tetragonal PbI<sub>2</sub> (space group No. 136) by GGA-PBEsol -> volume per atom 44.9 Å³/atom; vs measured: PbI2 (R-3m): volume 41.84 Å³/atom (diffraction)
monoclinic Ga<sub>2</sub>PAs (space group No. 6) by GGA-PBEsol -> volume per atom 21.3 Å³/atom